Computed values

1. (110) zinc-blende indium arsenide surface, d_slab = 17.2 Å: DFT (PBE) ionization potential 4.7 eV; vs measured: ionisation energy 5.42 eV ((110) face)
2. (110) zinc-blende ZnS surface, d_slab = 7.6 Å: DFT (PBE) ionization potential 6.0 eV; vs measured: ionisation energy 7.5 eV ((110) face, photoemission)
3. Hf3SnSe2S6, neutral antisite Se on the S sublattice (Se_S) (next to 2 Hf and 1 Sn) in a sheet, calculated in a cell of 36 atoms: HSE06 hybrid DFT ionization potential 6.8 eV
4. monoclinic Pt3S2Se4 (C2/m, monoclinic), 2D sheet, 2 ML: PBE+D3(BJ) ionization potential 5.0 eV
5. orthorhombic WMoO6 (Pmn2_1, orthorhombic), 2D sheet, 1 ML: rev-vdW-DF2 (remark: doubtful) ionization potential 8.4 eV
6. TiSnS4 (Imma), (110) surface, 10.0 Å film: r2SCAN meta-GGA ionization potential 6.5 eV
7. MgZn4S5 (R3m), (11-20) surface, 3.9 Å film: DFT (PBEsol) ionization potential 6.3 eV
8. alpha-LiAlO2 (R-3m), (11-20) surface, 4.2 Å film: DFT (PBEsol) ionization potential 5.3 eV